Calculated properties

We ran PBE0@PBE on BAlP$_2$ (No. 156) and found that its calculated band gap is 1.73 eV.

We ran GFN1-xTB (tight binding) on nevskite (bismuth monoselenide) (No. 164) (+0.8% isotropic strain within the (0001) plane) and found that its volume is 26.8 Å³/atom. Measurements on unstrained BiSe (Fm-3m) find a volume of 26.87 Å³/atom (diffraction).

When SrBaZr$_2$O$_6$ (No. 123) is calculated with r2SCAN+rVV10 (remark: doubtful), the hole mass (harmonic mean over directions) is 1.266 m_e.

We ran PBEsol on SnAsGe$_2$ (No. 25) (at a pressure of 2 GPa) and found that its mean Fermi velocity is 9.671 10⁵ m/s.

We ran PBEsol+D3(BJ) on cubic aluminum antimonide and found that its volume is 28.5 Å³/atom. Measurements on it find a volume of 28.86 Å³/atom (diffraction).

When FePdAs2Se2 (P21) (at 5 GPa) is calculated with PBEsol, the lattice constant a is 5.783 Å, the lattice constant b is 5.780 Å, the lattice constant c is 5.800 Å, the density is 8.051 g/cm³, the mean distance to the nearest neighbour is 2.330 Å and the shortest distance from Fe to its first shell of neighbours is 2.277 Å.

We ran PBE on SiO2 (P6222) (+0.5% uniaxial strain along [0001]) and found that its calculated band gap is 5.52 eV. Experimentally, unstrained SiO2 (phase not stated) has a band gap of 9.0 eV (indirect).

We ran r2SCAN on Li2PdO2 (Immm) (on the lattice of Li2CuO2) and found that its mean distance to the nearest neighbour is 1.908 Å and its mean distance from the Pd site to its 4 nearest neighbours is 2.015 Å.

When In$_3$GaPAs$_3$ (No. 6) is calculated with PBE, the formation energy is -0.25 eV/atom.

When TiSi$_2$NbC$_4$ (No. 156) (-2.4% equibiaxial strain in (0001), other strain components zero) is calculated with PBEsol (remark: doubtful), the energy relative to the unstrained cell is 21.53 meV/atom.

When In2Al3NSb4 (R3m) is calculated with PBEsol, the volume is 27.2 Å³/atom.

When half-Heusler LuNiBi is calculated with MACE-MPA-0+D3(BJ) (machine-learned potential), the lowest optical phonon at the zone centre (negative if imaginary) is 135.9 cm⁻¹.

When ordered Hf$_{0.75}$Zr$_{0.25}$O$_2$ (No. 121) is calculated with PBEsol, the mean electron effective mass is 0.79 m_e.

We ran PBEsol on orthorhombic lanthanum titanium trioxide (No. 62) (remark: doubtful: a missing or small moment may come from starting with too little spin, or none) and found that its density of states within about 0.4 eV of the Fermi level is 0.458 states/eV per atom.

When CuAu-I ordered In$_{0.5}$Ga$_{0.5}$As (No. 115) (at a pressure of 3 GPa) is calculated with PBEsol, the lattice constant a is 4.085 Å, the lattice constant c is 5.817 Å, the density is 5.720 g/cm³, the mean distance to the nearest neighbour is 2.475 Å, the shortest distance from As to its first shell of neighbours is 2.441 Å and the longest distance from As to its first shell of neighbours is 2.578 Å.

We ran PBE0@PBE on ordered SnS$_{1.5}$Se$_{0.5}$ (No. 156) (at a pressure of 1 GPa) and found that its calculated smallest direct gap is 2.410 eV.

When TiSeTe (No. 187) is calculated with rVV10, the density of states within about 0.2 eV of the Fermi level is 0.603 states/eV per atom.

We ran r2SCAN on Ti$_6$AlSiC$_4$ (No. 187) (remark: doubtful: it includes the strain energy of another functional's geometry) and found that its formation energy is -0.93 eV/atom.

We ran LDA on Li$_2$N$_2$S$_3$O$_3$ (No. 5) (+1% [100] uniaxial strain) and found that its mean electron effective mass is 1.15 m_e.

When ZrPbGeSiO8 (P2) is calculated with HSEsol, the calculated band gap is 3.18 eV.

When Sn$_4$ZrSe$_{10}$ (No. 164) is calculated with optB88-vdW, the hole mass (harmonic mean over directions) is 0.499 m_e.

We ran PBE on Ti$_2$NbVSi$_4$ (No. 25) and found that its lattice constant a is 3.513 Å, its lattice constant b is 7.541 Å, its lattice constant c is 4.417 Å, its density is 4.995 g/cm³ and its mean distance to the nearest neighbour is 2.569 Å.

We ran HSE06@PBE on RbCaBr$_2$I (No. 51) and found that its calculated band gap is 4.41 eV.

We ran LDA on a 2D sheet of SnSSe (remark: doubtful) and found that its mean electron effective mass is 0.33 m_e.

We ran GFN1-xTB (tight binding) on Ge$_7$C (No. 215) (-1.5% isotropic strain within the (001) plane) and found that its volume is 20.9 Å³/atom.

We ran PBEsol on TiCr$_3$Al$_2$C$_2$ (No. 156) (-1.2% [11-20] uniaxial strain) and found that its mean transverse strain is 0.252 %.

When ScBiAl$_2$O$_6$ (No. 146) (-1.6% [0001] uniaxial strain) is calculated with PBE, the hole mass (harmonic mean over directions) is 1.586 m_e, the energy relative to the unstrained cell is 1.987 meV/atom and the uniaxial stress, positive in tension is -3.413 GPa.

We ran r2SCAN on VW$_2$MoSi$_8$ (No. 10) and found that its volume is 13.2 Å³/atom.

When Sr$_2$HfZrO$_6$ (No. 123) is calculated with SevenNet-l3i5+D3(BJ) (machine-learned potential), the formation energy is -3.36 eV/atom.

We ran PBEsol on BaMoP2O8 (C2/m) (+1.6% biaxial strain in the (001) plane) (remark: doubtful) and found that its density of states within about 0.4 eV of the Fermi level is 0.237 states/eV per atom and its spin polarisation near the Fermi level is 98.85 %.

We ran PBE on SrCuF$_3$ (No. 10) and found that its volume is 21.5 Å³/atom.

We ran LDA on CuCoAl$_2$ (No. 123) and found that its density is 6.244 g/cm³, its mean distance to the nearest neighbour is 2.455 Å, its lattice constant a is 2.818 Å, its lattice constant c is 5.907 Å and its mean distance from the Cu site to its 8 nearest neighbours is 2.534 Å.